Calculations on InVSe4 in Pmn21 with PBE+D3(BJ) yield an average volume per atom of 22.0 A^3/atom.

Calculations on ordered KBr0.5I0.5 in P4/mmm, #123 with PET-OMAD-S (machine-learned potential) yield a lowest q = 0 optical phonon frequency ν_opt (minus sign if imaginary) of 32.56 1/cm.

Calculations on Ca4GeN4 in P21/c (+3% biaxial strain in the (010) plane, other dimensions held) with r2SCAN (remark: doubtful) yield a hole eff. mass (directional harmonic avg.) of 1.874 m_0.

Calculations on Ag6AlSb in Pmm2 (-1% uniaxial strain along [010]) with PBE yield a DOS near EF (about ±0.2 eV) of 0.282 states/eV per atom, an E(ε) − E(0) of 0.261 meV per atom and an axial stress under uniaxial loading (tensile positive) of -0.439 GPa.

With SCAN, we obtain for GeSi5N8 in Pm a calculated smallest direct gap of 4.774 eV.

With optB88-vdW, we obtain for Ni3Pt in P2/m, #10 a DOS near EF (about ±0.2 eV) of 1.409 states/eV per atom, an average Fermi velocity of 2.692 10⁵ m/s, a spin polarisation in the vicinity of the Fermi level of -56.19 % and a largest on-site spin moment of 0.683 μ_B.

Calculations on ScSn2TaO6 in Amm2 with MACE-MPA-0 (machine-learned potential) yield a heat of formation of -2.48 eV per atom.

Calculations on Pb3SSe2 in P-3m1, #164 with LDA (remark: without LO-TO splitting) yield a highest optical phonon frequency at Γ of 206 1/cm.

Calculations on Fe2O6PbTi in R3, #146 with MACE-MPA-0 (machine-learned potential) yield a G_VRH of 47.15 GPa, a Hill-averaged Young's modulus of 128.4 GPa, an elastic stiffness coefficient c11 of 252.9 GPa, an elastic stiffness coefficient c12 of 139.4 GPa, an elastic stiffness coefficient c13 of 99.43 GPa and an elastic stiffness coefficient c33 of 225.6 GPa.

With PBE, we obtain for CuAu-ordered Ga0.5Al0.5As in P-4m2, #115 (-1% (001) biaxial strain) an E(ε) − E(0) of 1.666 meV per atom and an average in-plane normal stress (+ tensile, − compressive) of -1.108 GPa.

Calculations on CuS4TlY2 in Cmcm, #63 with PBEsol yield an electron effective mass m* of 0.58 m_0.

Calculations on orthorhombic K3S4Sb ((001)-plane biaxial strain: +2%, cell clamped out of plane) with PBE yield an electron effective mass m* of 0.56 m_0.

With LDA, we obtain for β-tin-type InSb in I-4m2 (+1% biaxial strain in the (001) plane, other dimensions held) a DOS near EF (about ±0.2 eV) of 0.429 states/eV per atom and an average Fermi velocity of 11.54 10⁵ m/s.

With SevenNet-0 (machine-learned potential), we obtain for orthorhombic-I HfO2 in Pbca (-0.8% biaxial strain in the (100) plane) an average volume per atom of 11.5 A^3/atom. Measurements on unstrained HfO2 (Pbca) find a volume of 11.04 Å³/atom (diffraction).

Calculations on Ti7NbN8 in C2/m with rSCAN yield a DOS near EF (about ±0.4 eV) of 0.419 states/eV per atom.

Calculations on BP in P-6m2, #187 with rev-vdW-DF2 yield a calculated smallest direct gap of 0.797 eV. As measured, BP (F-43m) has a smallest direct gap of 4.25 eV (film, photo- and electroreflectance).

Calculations on ordered CdSe0.25Te0.75 in Pmm2, #25 with HSE06@PBE yield a calculated electronic band gap of 1.29 eV.

With PBE0@PBE, we obtain for Ge2O6Sn in C2, #5 (+2% (010) biaxial strain) a calculated smallest direct gap of 5.171 eV.

Calculations on GeIn2O7Si in Cm, #8 with HSE06@PBE yield a calculated smallest direct gap of 4.273 eV.

Calculations on hcp Sn in P63/mmc with LDA (remark: doubtful) yield an average Fermi velocity of 11.34 10⁵ m/s.

Calculations on brookite TiO2 in Pbca (+1.5% uniaxial strain along [010]) with PBE yield a calculated electronic band gap of 2.35 eV. Measurements on unstrained TiO2 (brookite, Pbca) find a band gap of 3.0 eV.

With PBEsol, we obtain for AsBr2RbSr2 in P-6m2, #187 an electron effective mass m* of 0.21 m_0.

Calculations on WN in P63/mmc with PET-OMAD-S (machine-learned potential) yield an average volume per atom of 10.0 A^3/atom. Experimentally, WN (P-6m2) has a volume of 10.23 Å³/atom (diffraction).

With PBEsol, we obtain for Co4MnNi3 in P-4m2, #115 (uniaxially strained by +2% along [001], zero transverse strain) a DOS near EF (about ±0.2 eV) of 0.966 states/eV per atom, a spin polarisation in the vicinity of the Fermi level of -41.02 %, a largest on-site spin moment of 3.104 μ_B, an E(ε) − E(0) of 3.529 meV per atom and an axial stress under uniaxial loading (tensile positive) of 5.456 GPa.

With rev-vdW-DF2, we obtain for Se2Si in Ibam, #72 (same cell size and shape as SiS2) a lowest q = 0 optical phonon frequency ν_opt (minus sign if imaginary) of 81.04 1/cm.

Calculations on AgBr2Na in P3m1, #156 with LDA (VWN) yield a hole eff. mass (directional harmonic avg.) of 1.019 m_0.

Calculations on CGaSiTa in P3m1, #156 (external pressure of 1.5 GPa) with PBEsol yield a unit-cell parameter a of 3.099 Å, a c-axis lattice parameter of 14.53 Å, a mass density of 7.989 g/cm^3, a ⟨dNN⟩ of 2.143 Å and an average first-shell bond length around the Si site of 2.848 Å.

With PET-OMat-S+D3(BJ) (machine-learned potential), we obtain for HfMoO5 in Pm (-0.75% biaxial strain in the (001) plane) an average volume per atom of 13.4 A^3/atom.

With PBE+U, we obtain for VFeO2F2 in Pmc21 a unit-cell parameter a of 3.119 Å, a cell parameter along the b axis of 6.664 Å and a c-axis lattice parameter of 6.631 Å.

Calculations on O9Pb3Ti2Zr in P4mm, #99 (+2.4% (100) biaxial strain) with PBE yield an E(ε) − E(0) of 5.309 meV per atom and an average in-plane normal stress (+ tensile, − compressive) of 2.360 GPa.

Calculations on WMo3S8 in Imm2 with PBE+D3(BJ) (remark: doubtful) yield an electron effective mass m* of 0.58 m_0.

With MACE-MPA-0 (machine-learned potential), we obtain for O6PPb2Ta in Amm2, #38 an average volume per atom of 15.3 A^3/atom.